Computed values

Compound, Symmetry, System, Method, Remark, Result, experiment
C3 Hf1 Mo1 W1, P3m1, -, GGA-PBEsol, -, bulk modulus B 330 GPa, -
ordered Ga0.75Al0.25Sb, P-43m, -, GGA-PBEsol, -, mean atomic volume 28.8 Å^3/atom, -
shandite-type Ni3Sn2S2, -, "biaxial ε∥ = -0.75%, (0001) plane", PET-OMat-S (machine-learned potential), -, energy relative to the unstrained structure 0.686 meV/atom; mean in-plane stress σ∥ (positive = tensile) -0.899 GPa, -
copper, -, "biaxial ε∥ = -1.5%, (001) plane", r²SCAN, -, mean atomic volume 11.3 Å^3/atom, unstrained Cu (Fm-3m): volume 11.81 Å³/atom (diffraction)
B2 ScCd, Pm-3m, -, GGA-PBEsol, -, bulk modulus B 77 GPa, -
ordered K0.75Li0.25, Fm-3m, -, WC, doubtful: it includes the strain energy of another functional's geometry, enthalpy of mixing ΔH_mix with respect to pure Im-3m potassium and Im-3m lithium 96.08 meV/atom, -
zinc-blende SiGe, F-43m, "-1.5% biaxial strain in the (001) plane, other dimensions held", WC, -, orientationally averaged effective hole mass (harmonic average) 0.155 mₑ, -
Ge2 Ru1 W1, Fm-3m, -, GGA-PBE, -, DOS within ~0.2 eV of EF 1.111 states/eV per atom; average Fermi velocity 3.560 10⁵ m/s; free-carrier plasma energy averaged over all directions 6.153 eV; directionally averaged resistivity–mean free path product 6.281 10⁻¹⁶ Ω m², -
lanthanum scandate, P-6m2, at a pressure of 6 GPa, vdW-DF-C09, -, mean atomic volume 17.6 Å^3/atom, LaScO3 (Pnma) at ambient pressure: volume 13.31 Å³/atom (diffraction)
Al1 In1 N1 Sb1, R3m, -, GGA-PBEsol, doubtful, average Fermi velocity 4.226 10⁵ m/s; c-axis resistivity scaling figure of merit (ρ0λ) 53.88 10⁻¹⁶ Ω m², -
potassium telluride, Fm-3m, -, GGA-PBE, -, mean atomic volume 46.6 Å^3/atom, volume 46.50 Å³/atom (diffraction)
Ag1 Al5 Mo1 W1, P4/mmm, -, r²SCAN, doubtful, DOS within ~0.2 eV of EF 0.123 states/eV per atom, -